Simulation summary

crystal & symmetry & case & method & remark & result & experiment \\
\hline
silver bismuth chloride AgBiCl$_{4}$ & - & sheet & RPBE+D3 & - & electron affinity (EA) 4.57 eV & - \\
molybdenum cobalt sulfide Mo$_{2}$CoS$_{4}$ & C2/m, no. 12 & +1.5% (001) biaxial strain, out-of-plane dimension fixed & PBEsol & - & average nearest-neighbour interatomic distance 2.314 Å; smallest first-neighbour distance of sulfur 2.276 Å; maximum first-shell S–neighbour separation r$_{max}$ 2.580 Å & - \\
Ge3SSe2 & Immm & - & PET-OMat-S (machine-learned potential) & - & cell volume per atom 21.9 Å³ per atom & - \\
NaLiFe2P2 & P4mm & -0.5% biaxial strain in the (001) plane & PBE & - & DOS near E$_{F}$ (about ±0.2 eV) 0.452 states/eV per atom & - \\
molybdenum tungsten nitride Mo$_{2}$WN$_{3}$ & P$\bar{6}$m2, no. 187 & at the lattice parameters of Mo$_{2}$CrN$_{3}$ & PBEsol & - & DOS near E$_{F}$ (about ±0.2 eV) 0.479 states/eV per atom & - \\
GaTlSSe & - & sheet & revPBE & doubtful & electron affinity (EA) 4.32 eV & - \\
In2GaAs3 & P3m1 & - & PBE & - & calculated density 5.237 g cm⁻³; average nearest-neighbour interatomic distance 2.584 Å; length of lattice vector a 4.276 Å; unit-cell parameter c 20.99 Å; average distance from the As site to its 4 nearest neighbors 2.621 Å & - \\
cesium titanium bromide CsTiBr$_{3}$ & P6$_{3}$/mmc, no. 194 & (0001) biaxial strain, ε = +3% & PBEsol & doubtful: the k-mesh, or the interpolation on it, may be too coarse & largest atomic spin magnetic moment 1.046 Bohr magnetons & - \\
intermetallic Pd$_{3}$Sn & P$\bar{6}$m2, no. 187 & (0001) biaxial strain, ε = +2.4% & PBEsol & - & DOS near E$_{F}$ (about ±0.2 eV) 0.698 states/eV per atom; avg. Fermi velocity v$_{F}$ 3.867 10⁵ m/s & - \\
VOCl & Pmmn, no. 59 & (001) biaxial strain, ε = +2.25% & LDA & doubtful: it relaxed to a cell whose proportions differ from the given one's by over 8% & cell volume per atom 15.3 Å³ per atom & unstrained VOCl (Pmmn): volume 16.44 Å³/atom (diffraction) \\
intermetallic Co$_{3}$NiAl$_{2}$ & Amm2, no. 38 & - & PBE & doubtful: it includes the strain energy of another functional's geometry & E$_{form}$ -0.31 eV/atom & - \\
SiC & Pmma, no. 51 & - & LAK & - & cell volume per atom 10.6 Å³ per atom & SiC (R3m): volume 10.35 Å³/atom (diffraction) \\
Sn$_{2}$S$_{2}$SeTe & P3m1, no. 156 & at the lattice parameters of Mo$_{2}$S$_{2}$SeTe & rVV10 & - & average nearest-neighbour interatomic distance 2.704 Å; average distance from the Sn site to its 6 nearest neighbors 2.809 Å & - \\
GeSi$_{2}$O$_{6}$ & C2, no. 5 & +1% [010] uniaxial strain & HSE06@PBE & - & calculated electronic band gap 6.48 eV & - \\
Hf3AlN & Cmcm & +0.75% biaxial strain in the (001) plane & PET-OMat-S (machine-learned potential) & - & cell volume per atom 17.0 Å³ per atom & - \\
Ge$_{5}$OSe$_{4}$ & I4/mmm, no. 139 & - & PBEsol & - & E$_{form}$ -0.25 eV/atom & - \\
aluminum indium nitride AlInN$_{2}$ & P$\bar{4}$m2, no. 115 & - & PW91 & - & hole effective mass m$_{h}$* harmonically averaged over directions 0.327 mₑ & - \\
Zn$_{2}$ScTe$_{3}$F & P$\bar{6}$m2, no. 187 & - & optB88-vdW & doubtful & DOS near E$_{F}$ (about ±0.2 eV) 0.151 states/eV per atom & - \\
intermetallic Sc$_{2}$Ga & P6$_{3}$/mmc, no. 194 & - & PET-MAD-S 1.6 (machine-learned potential) & - & C$_{44}$ 51.50 GPa; ν (Hill average) 0.245; longitudinal wave velocity of the polycrystalline aggregate 5.675 km/s; v$_{t}$ (polycrystal) 3.298 km/s; Debye temperature from elastic constants 399.3 K & - \\
Ga$_{5}$PAs$_{4}$ & R3m, no. 160 & (0001) biaxial strain, ε = +2% & CHGNet 0.3.0 (machine-learned potential) & - & cell volume per atom 23.4 Å³ per atom & - \\
Ti$_{3}$SiO$_{8}$ & P2/m, no. 10 & (001) biaxial strain, ε = -3.6% & rigid-ion Morse (force field) & - & cell volume per atom 9.5 Å³ per atom & - \\
molybdenum rhenium selenide MoReSe$_{4}$ & - & sheet, at the lattice parameters of MoReS$_{4}$ & PBE & - & work function Φ 4.16 eV & - \\
intermetallic MoRu$_{9}$ & P$\bar{6}$m2, no. 187 & (0001) biaxial strain, ε = -0.5% & r2SCAN & - & length of lattice vector a 2.702 Å; unit-cell parameter c 21.52 Å; calculated density 12.28 g cm⁻³; average nearest-neighbour interatomic distance 2.645 Å; smallest first-neighbour distance of ruthenium 2.631 Å; maximum first-shell Ru–neighbour separation r$_{max}$ 2.727 Å & - \\
wurtzite MgTe & P63mc & +1.5% biaxial strain in the (0001) plane, other dimensions held & PBE & - & hole effective mass m$_{h}$* harmonically averaged over directions 0.406 mₑ; strain energy 3.599 meV atom⁻¹; direction-averaged in-plane stress σ$_{ip}$ (positive for tension) 1.111 GPa & - \\
A15 AlNb$_{3}$ & Pm$\bar{3}$n, no. 223 & (110) biaxial strain, ε = -1% & PBEsol & doubtful & strain energy -0.328 meV atom⁻¹ & - \\
Co6HfZr2Si6 & C2/m & +1.6% biaxial strain in the (001) plane & r2SCAN & - & length of lattice vector a 14.44 Å; b-axis lattice constant 5.335 Å; unit-cell parameter c 5.411 Å; calculated density 7.246 g cm⁻³; average nearest-neighbour interatomic distance 2.353 Å; smallest first-neighbour distance of zirconium 2.854 Å & - \\
intermetallic NbRu$_{2}$ & Fd$\bar{3}$m, no. 227 & - & SCAN & - & DOS near E$_{F}$ (about ±0.2 eV) 1.113 states/eV per atom & - \\
titanium cobalt palladium germanide Ti$_{3}$CoPd$_{2}$Ge$_{3}$ & Amm2, no. 38 & +0.75% shear deformation between [010] and [001] & PBE & - & average nearest-neighbour interatomic distance 2.494 Å; smallest first-neighbour distance of titanium 2.640 Å; maximum first-shell Ti–neighbour separation r$_{max}$ 3.072 Å & - \\
Sn$_{2}$K$_{2}$AsSb & P3m1, no. 156 & +2% uniaxial deformation along [1$\bar{1}$00], cell otherwise fixed & PBE & - & strain energy 1.889 meV atom⁻¹; uniaxial stress (tension positive) 0.863 GPa & - \\
scandium lead sulfide Sc$_{2}$PbS$_{4}$ & Pnma, no. 62 & - & PBE0 & - & calculated direct gap E$_{g}$,dir 3.333 eV & - \\
cubic TiSrO$_{3}$ & Pm$\bar{3}$m, no. 221 & +2% [001] uniaxial strain & PBE & - & calculated density 4.920 g cm⁻³; average nearest-neighbour interatomic distance 2.134 Å; smallest first-neighbour distance of titanium 1.962 Å; maximum first-shell Ti–neighbour separation r$_{max}$ 2.011 Å; avg. transverse strain ε$_{T}$ -0.458 % & unstrained TiSrO3 (Pm-3m): density 5.1 g/cm³ \\
Ga$_{5}$N$_{2}$P$_{3}$ & Imm2, no. 44 & P = 3 GPa & PBEsol & - & cell volume per atom 15.7 Å³ per atom & - \\